Simulation summary

| Compound | Space group | Case | Functional | Remark | Result | experiment |
|---|---|---|---|---|---|---|
| Rh₃W₂Zn | P4/mmm | - | GGA-PBEsol | - | single-crystal elastic constant C33 363.0 GPa; single-crystal elastic constant C44 164.0 GPa; direction-averaged ωp 6.244 eV; unscreened plasma energy in the basal plane 6.590 eV; c-axis Drude plasma frequency 5.489 eV; ρ × λ (directional average) 8.214 10⁻¹⁶ Ω m² | - |
| ordered Cd₀.₅Mg₀.₅S₀.₇₅Se₀.₂₅ | Pmm2 | - | r²SCAN+SOC | - | formation energy from the elements -1.2 eV per atom | - |
| As₂S₂Se | R-3m | - | DSH | - | calculated bandgap 1.2 eV | As2S2Se (amorphous): optical gap 2.1 eV |
| K2Tl2SeS3 | Fmm2 | - | HSE | doubtful: it includes the strain energy of another functional's geometry | energy relative to the composition-weighted average of KTlSe₂ and KTlS₂ in their I4/mcm forms 3.761 meV per atom | - |
| Zr2MoRh | Fm-3m | - | GGA-PBEsol | - | volume 17 A^3/atom | - |
| Cs3AgF4 | Immm | - | r²SCAN | - | εs 7 | - |
| InO₃Sb | R3m | - | SevenNet-0 (machine-learned potential) | without LO-TO splitting | ω_max(Γ) 637 cm-1 | - |
| FLi₂O₂Rh | P-3m1 | - | GGA-PBEsol | - | shear modulus (VRH average) 46.94 GPa; Young's modulus E in the Hill approximation 122.5 GPa; single-crystal elastic constant C11 203.0 GPa; single-crystal elastic constant C12 90.83 GPa; single-crystal elastic constant C13 57.61 GPa | - |
| RhTa₃W₂ | P4/mmm | - | HISS | - | calculated bandgap 0.0 eV | - |
| L12 trinickel silicide | - | - | r²SCAN | - | formation energy from the elements -0.4 eV per atom | formation enthalpy -0.3863 eV/atom (298 K) |
| NiSiTi₂ | P4/mmm | - | HISS | - | N(E) within ~0.2 eV of EF 0.692 states/eV per atom; Fermi velocity averaged over the Fermi surface 3.605 10⁵ m/s | - |
| AsNaSn | P3m1 | - | GGA-PBEsol | - | conduction-band effective mass 0.22 mₑ | - |
| CaMgSe2 | R-3m | - | PET-OMat-S+D3(BJ) (machine-learned potential) | - | lowest ω_opt(Γ) (< 0 if imaginary) 118.9 cm-1; directionally averaged lattice thermal conductivity κL at 300 K 7.640 W m-1 K-1; lattice thermal conductivity κ⊥ (normal to c) at 300 K 7.147 W m-1 K-1; lattice thermal conductivity in the c direction at 300 K 8.624 W m-1 K-1; mean κ_lat of the monoisotopic crystal at T = 300 K 7.979 W m-1 K-1 | - |
| HgZn4STe4 | R3m | +1% uniaxial strain along [1-100] | r²SCAN50+SOC | - | volume 28 A^3/atom | - |
| c-boron phosphide | - | uniaxially strained by -1.6% along [001] | GGA-PBEsol | without LO-TO splitting | ω_max(Γ) 819 cm-1 | unstrained BP (zinc blende, F-43m): highest zone-centre phonon 794 cm⁻¹ (300 K, Raman scattering) |
| C₃N₆Y₂ | C2/m | - | r²SCAN | - | calculated lowest direct band-gap energy E_dir 2.968 eV | - |
| PdZn2 | P-3m1 | - | SevenNet-0 (machine-learned potential) | - | lowest ω_opt(Γ) (< 0 if imaginary) 76.90 cm-1 | - |
| AgBaCuZn | R3m | - | HSE | - | N(E) within ~0.2 eV of EF 0.464 states/eV per atom | - |
| Ir2AlSi | Fm-3m | - | SevenNet-l3i5 (machine-learned potential) | - | formation energy from the elements -0.6 eV per atom | - |
| InK₂LiSeTe | I2₁2₁2₁ | - | BEEF-vdW | - | conduction-band effective mass 0.33 mₑ | - |
| Ba3Lu2Se6 | I4/mmm | - | vdW-DF2 | - | calculated bandgap 1.4 eV | - |
| Ta2NbMo3 | R-3m | - | r²SCAN | - | N(E) within ~0.2 eV of EF 0.634 states/eV per atom; direction-averaged ωp 4.479 eV; unscreened plasma energy in the basal plane 4.606 eV; c-axis Drude plasma frequency 4.213 eV; ρ × λ (directional average) 12.39 10⁻¹⁶ Ω m²; ρλ figure of merit for basal-plane transport 12.07 10⁻¹⁶ Ω m² | - |
| Cu₂NaSe₂Tl | P-3m1 | - | r²SCAN | - | mh* (harmonic average over directions) 0.475 mₑ | - |
| HgSnS2 | R-3m | - | HISS | - | volume 22 A^3/atom | - |
| GaNi₃ | I4/mmm | - | HSE | - | calculated bandgap 0.0 eV | GaNi3 (Cu3Au type, Pm-3m): band gap 0 eV (a metal, no gap) |
| Au₂CuIn | I4/mmm | - | GGA-PBEsol | - | lowest ω_opt(Γ) (< 0 if imaginary) 66.73 cm-1 | - |
| Mg₆OSe₅ | P31m | - | HSE | doubtful: it includes the strain energy of another functional's geometry | energy relative to the composition-weighted average of MgSe and MgO in their P63mc forms 61.27 meV per atom | - |
| ordered ZnS₀.₂Se₀.₈ | R3m | (11-20)-plane biaxial strain: -2.4% | GGA-PBEsol | - | lowest ω_opt(Γ) (< 0 if imaginary) 36.56 cm-1 | - |
| InNZr₂ MAX phase | - | (0001)-plane biaxial strain: +1.5% | r²SCAN | - | cell length a 3.341 Å; cell length c 14.72 Å; mass density 7.264 g/cm³; average nearest-neighbor distance 2.495 Å; smallest first-neighbour distance of nitrogen 2.287 Å; distance from nitrogen to the furthest atom in its first coordination sphere 2.287 Å | unstrained InNZr2 (MAX phase, P63/mmc): a = 3.27, c = 14.83 Å; unstrained InNZr2 (P63/mmc): density 7.53 g/cm³ (theoretical density from lattice parameters) |
| GeNaSb | P6₃mc | (0001)-plane biaxial strain: +1% | r²SCAN | without LO-TO splitting | ω_max(Γ) 223 cm-1 | - |
| Ba₂H₆Mg | Fm-3m | - | DD-RSH-CAM | - | calculated lowest direct band-gap energy E_dir 4.120 eV | - |
| Cu₂HgPbTe₄ | I-42m | - | BEEF-vdW | - | formation energy from the elements -0.1 eV per atom | - |